Formula  Symmetry  Theory  Volume [Å³ per atom]  lab value
lanthanum palladium oxide (La3Pd2O6)  No. 139  r2SCAN  14.7  -
Mg4Cu3ZnGe4  P-43m  r2SCAN+rVV10  17.1  -
F5O7Ta4  No. 12  r2SCAN  15.3  -
LiMo2NaO12V2  No. 146  r2SCAN+rVV10  11.4  -
Al4Ge12Na4Si7  No. 218  r2SCAN  22.0  -
Be2GeO4  No. 7  r2SCAN  9.3  -
Ba2CsO8TlV2  No. 143  r2SCAN  19.4  -
hafnium zirconium aluminum silicide (HfZrAl5Si)  No. 25  r2SCAN  16.7  -
nickel aluminum silicide (NiAlSi)  No. 64  r2SCAN  13.4  -
S2Se2VW  No. 187  r2SCAN+rVV10  19.2  -
mercury telluride (HgTe9)  No. 5  r2SCAN+rVV10  33.6  -
BCPSi  No. 156  r2SCAN  11.0  -
NaC6  P2/m  r2SCAN  10.6  -
K4Ag2InAlAs4  I222  r2SCAN+rVV10  25.7  -
tantalum molybdenum boride (Ta5Mo4B2)  No. 65  r2SCAN  14.6  -
Heusler Ru2SnTi  -  r2SCAN+rVV10  15.1  -
Gd3PSe3  Pm-3m  r2SCAN  27.3  -
Li2Na3O5Sb  No. 12  r2SCAN  11.8  -
Zr6Os2Ir intermetallic  No. 139  r2SCAN  19.2  -
tin tantalum selenide (SnTaSe2)  No. 194  rev-vdW-DF2  23.6  -
Zn3SnGeTe5  R3m  r2SCAN+rVV10  29.0  -
calcium zinc germanide (CaZn2Ge2)  No. 12  r2SCAN  19.1  CaZn2Ge2 (I4/mmm): volume = 19.23 Å³/atom (diffraction)
Zn2Sn3O8  C2/m  r2SCANh  12.2  -
BiFeNaO6Ta  No. 146  r2SCAN+U  12.2  -
Al2MgP2S  No. 186  HSE06  21.2  -
GeO2 (germanium oxide)  No. 12  HSE06  9.5  GeO2 (P42/mnm): volume = 9.21 Å³/atom (diffraction)
ordered Ga0.2Al0.8N  No. 156  r2SCAN  10.6  -
FeVO3  Pna21  r2SCAN+U  9.8  -
barium silver scandium oxide (Ba2AgScO4)  No. 123  r2SCAN+rVV10  17.6  -
CdSSeZn  No. 156  r2SCAN+rVV10  23.7  -
CsAl(CN2)2  I-42d  r2SCAN  21.9  -
thorium iron phosphide (ThFe2P2)  No. 154  r2SCAN  15.8  -